Simulation summary

Compound & Symmetry & System & experiment & Functional & Remark & Result \\
\hline
hexagonal LaPd2Zn (10-10) & P63/mmc & 3.8 Å film & - & DFT-PBE & - & work function 3.09 eV \\
AlN & Fm-3m & (110) surface, 5.7 Å film & bulk AlN (P63mc): band gap 6.3 eV (direct) & hybrid DFT (HSE06) & - & calculated band gap 1.95 eV \\
tetragonal TiSn3Si4S16 & I-4m2 & - & - & DFT (LDA) & doubtful: the cell and its end members may not have kept one structure & E_mix (ref. SnSiS4 and TiSiS4, both P-4m2) 6.496 meV per atom \\
InAlSSe & Pm & - & - & r2SCAN+D4 & doubtful: it includes the strain energy of another functional's geometry & ΔEf -0.78 eV per atom \\
hexagonal NbS (11-20) & P-6m2 & 8.2 Å film & - & WC & doubtful: it includes the strain energy of another functional's geometry & surface energy 1.53 J m⁻² \\
tetragonal LaRu2Si2 & I4/mmm & - & a = 4.22, c = 9.951 Å (diffraction) & DFT-PBEsol & - & cell parameter a 4.198 Å; c 9.847 Å \\
tetragonal SrAuSi3 & I4mm & - & - & DFT-PBEsol & - & density of states within about 0.2 eV of the Fermi energy 0.249 states/eV per atom \\
cubic CrFe2Al & Fm-3m & neutral Cr-site vacancy (V(Cr)), 32-atom cell & - & DFT-PBEsol & - & net μ_spin per cell 0.021 μ_B; largest on-site spin moment 0.007 μ_B \\
orthorhombic Fe2CoNi5 & Pmmm & neutral Ni-site vacancy (V(Ni)) (site 4 of 4), 32-atom cell & - & DFT-PBE & - & mean outward relaxation of the nearest neighbours around the defect -0.028 Å; largest host-atom relaxation distance 0.053 Å \\
monoclinic ScAlN2 (010) & Cm & 10.1 Å film & - & DFT (r2SCAN) & - & average nearest-neighbor distance 1.901 Å; slab thickness between the outermost nuclei 8.688 Å; smallest interatomic separation 1.802 Å \\
beta-PbO & - & two-dimensional (2D) nanosheet, 2 layers & - & revPBE+D3(BJ) & - & ionization potential 4.55 eV \\
cubic TaMoCo4 & F-43m & Au atom occupying a Co lattice site (Au(Co)), 1 in 16 & - & DFT-PBEsol & - & density of states within about 0.4 eV of the Fermi energy 1.511 states/eV per atom \\
SnCrTe3 & - & two-dimensional (2D) nanosheet & - & hybrid DFT (HSE06) & - & calculated band gap 0.86 eV \\
hexagonal SnGe & P63mc & - & - & DFT (r2SCAN) & - & C33 125.2 GPa; C44 29.19 GPa; VRH Poisson's ratio 0.231; speed of sound (longitudinal, polycrystalline) 4.310 km/s; transverse sound velocity vt of the polycrystalline aggregate 2.548 km/s; Debye temperature derived from elastic moduli 274.4 K \\
ilmenite NaNbO3 & - & - & NaNbO3 (Pbcm): smallest direct gap 4.45 eV (295 K, spectroscopic ellipsometry) & HSE06+D3(BJ) & - & calculated lowest direct bandgap 5.611 eV \\
YP & Fm-3m & (001) surface, 22.4 Å film & - & DFT-PBEsol & - & surface energy 0.85 J m⁻² \\
cubic RuNiAl2 & Fm-3m & neutral Al antisite on the Ru site (Al(Ru)), 32-atom cell, from the pure elements & - & DFT-PBEsol & - & formation energy 1.87 eV \\
monoclinic B4N3P (010) & Cm & 5.5 Å film & - & HSE06@PBE & doubtful: the cells may differ in a second way, such as a distortion that only some of them made, so their differences needn't come from the stated change & calculated band gap 3.92 eV \\
Cd3Hg2Te5 & I-4m2 & As substituting for Te (next to 4 Cd), 20% As & - & DFT-PBE & - & cell parameter a 4.586 Å; c 33.12 Å; mean dopant-site bond length (CN = 4) 2.676 Å; ΔV_atom/V_atom -4.636 % \\
rhombohedral AlH3 (11-20) & R-3c & 8.8 Å film & - & DFT (r2SCAN) & doubtful: it includes the strain energy of another functional's geometry & surface energy 0.71 J m⁻² \\
rhombohedral NaBiS2 & R-3m & - & - & optB88-vdW & - & volume 24.5 Å³ per atom \\
orthorhombic CoFe (100) & Cmmm & 6.9 Å film & - & WC & - & density of states within about 0.2 eV of the Fermi energy 1.078 states/eV per atom; near-EF spin polarization -73.71 %; largest on-site spin moment 2.843 μ_B \\
trigonal CaTiO2Te & P3m1 & - & - & MACE-MPA-0 (machine-learned potential) & - & ΔEf -2.33 eV per atom \\
monoclinic MoReS2Se2 & Cm & two-dimensional (2D) nanosheet, 1 layer & - & PBE+D3(BJ) & doubtful & work function 4.72 eV \\